First-principles data

Measurements on CoAs (Pnma) find a formation enthalpy of -40.6 kJ/mol (298.15 K). Calculations on CoAs (Pnma) with r2SCAN+rVV10 yield a formation energy of -0.22 eV/atom. With r2SCAN, we obtain for Mn2CoZn (Pm-3m) a magnetic moment of 2.15 μB/atom. With r2SCAN+rVV10, we obtain for Sb2SiS5 (P-1) a volume of 26.2 Å³/atom. Experimentally, GaAlO3 (alloy, R-3c) has a band gap of 6.45 eV (film, XPS energy-loss onset). With r2SCAN, we obtain for GaAlO3 (R3m) a theoretical least direct gap of 3.83 eV. Experiment gives FeSrO3 (Pm-3m) a bulk modulus of 146 GPa. With r2SCAN, we obtain for cubic FeSrO3 a bulk modulus of 156 GPa. With r2SCAN, we obtain for CrTa3 (No. 223) a formation energy of 0.08 eV/atom. With r2SCAN, we obtain for the (101) facet of Ga2FeGe (No. 102) (NM calculation) (remark: may be polar) a surface energy of 1.02 J/m2. Calculations on HgAu3V10Nb2 (No. 47) with r2SCAN yield a bulk modulus of 150 GPa. Calculations on SnPbSe3 (No. 11) with G0W0 with spin-orbit coupling yield a theoretical band gap of 0.81 eV. Calculations on Cu2PbO2 (No. 15) with r2SCAN yield a density of 8.09 g/cm³, an energy above competing phases of 15 meV/atom and a cohesive energy of 4.05 eV/atom. Calculations on LaYMgO4 (P-3m1) with r2SCAN yield a magnetic moment of 0.00 μB/atom. Calculations on Ti2ReIr (P4/mmm) with r2SCAN yield a formation energy of -0.82 eV/atom. Calculations on InGaO2 (P21/m) with r2SCAN yield a magnetic moment of 0.00 μB/atom. With r2SCAN, we obtain for pyrochlore Mn2Y2O7 a bulk modulus of 211 GPa. Calculations on Al22CuFe11 (No. 99) with r2SCAN yield a formation energy of -0.24 eV/atom. Calculations on Co3C2 (C2/m) with r2SCAN (remark: the magnetic order is undecided) yield a magnetic moment of 1.08 μB/atom.